Calculated properties

Nb$_2$ZrTaW$_4$Si$_4$ [#38] was studied in PBEsol, where its V/N equals 15.3 A^3/atom.
ordered Sc$_3$Te$_{0.5}$Se$_{0.5}$ [#38] (+2% (001) biaxial strain) was studied in r2SCAN, where its V/N equals 23.1 A^3/atom.
TaAg$_3$ [#225] was studied in EAM (force field), where its V/N equals 17.9 A^3/atom.
Within EAM (force field), Ta7Co6 [R-3m] (+1% uniaxial strain along [0001]) is found to have a V/N of 14.7 A^3/atom.
In experiments on As (R-3m), the volume is 21.30 Å³/atom (4 K, diffraction). Within PET-OMat-S+D3(BJ) (machine-learned potential), gray As [#166] is found to have a V/N of 21.1 A^3/atom.
Measurements on unstrained RhSn2 (I4/mcm) find a volume of 19.37 Å³/atom (diffraction). Within PBEsol, RhSn$_2$ [#64] (under uniaxial strain of -2% in the [100] direction) is found to have a V/N of 20.0 A^3/atom.
Within MEAM (force field), V$_2$Pt$_3$ [#71] is found to have a V/N of 14.2 A^3/atom.
Within HSEsol, Nb$_5$Ni$_2$ [#139] is found to have a V/N of 15.4 A^3/atom.
Within r2SCAN, ordered Cd$_{0.5}$Hg$_{0.5}$Se [#123] is found to have a V/N of 23.4 A^3/atom.
Ca$_2$Ir$_4$InSi$_3$ [#115] was studied in r2SCAN, where its V/N equals 17.7 A^3/atom.
MgCd3Zr4Bi4 [Amm2] was studied in r2SCAN-L, where its V/N equals 25.3 A^3/atom.
TiAl3-type Pd$_3$In was studied in PET-OMat-S (machine-learned potential), where its V/N equals 16.4 A^3/atom.